DFT results

crystal  space group  case  functional  remark  calculated electronic band gap [eV]  measured
TaTiO<sub>4</sub>  P2/c  -  DFT-HSE06  doubtful  1.59  -
CuPt-ordered In2PAs  R3m  -  DFT-HSE06  -  0.56  -
NiO  R-3m  -  TM  -  1.57  band gap 4.0 eV (powder, O K-edge x-ray emission and absorption)
SnBr<sub>2</sub>  Pnma  uniaxially strained by +1.5% along [001]  DD-r2SCANH  -  3.59  unstrained SnBr2 (Pnma): band gap 3.4 eV
Ti3Ru2Cu  P4/mmm  +2.4% uniaxial strain along [001]  vdW-DF  -  0.00  -
C4H6O2  Fdd2  at 4 GPa  rVV10  -  4.50  -
RhIrCr<sub>2</sub>Hf<sub>4</sub>  P4/mmm  -  DFT (LDA)  -  0.00  -
AgCuCdSiTe4  I-4  +1.6% biaxial strain in the (001) plane  DFT-HSE06  -  1.07  -
C<sub>3</sub>H<sub>3</sub>BrO<sub>2</sub>  Cmc2<sub>1</sub>  under an applied pressure of 4 GPa  rVV10  -  2.55  -
In<sub>2</sub>Pt<sub>12</sub>ZrHf  I4/mmm  biaxially strained by +4.5% in the (110) plane, cell otherwise fixed  HSE12s  -  0.00  -
W<sub>3</sub>As<sub>4</sub>  I4/mmm  -  DFT-r2SCAN  -  0.00  -
ordered Ga<sub>0.2</sub>Al<sub>0.8</sub>N  I-4  uniaxially strained by +1% along [110]  PBEsol+D3(BJ)  -  3.19  -
Zr2PdSi2  Immm  at 4.5 GPa  DFT-PBEsol  -  0.00  -
Cu<sub>3</sub>Ni<sub>2</sub>Co<sub>2</sub>  Imm2  under an applied pressure of 8 GPa  HISS  -  0.00  -
orthorhombic Re<sub>2</sub>U  -  (001)-plane biaxial strain: +1%  HSE12s  -  0.00  -
C3H3IN2O3  P21/m  -  HSE12+SOC  -  4.12  -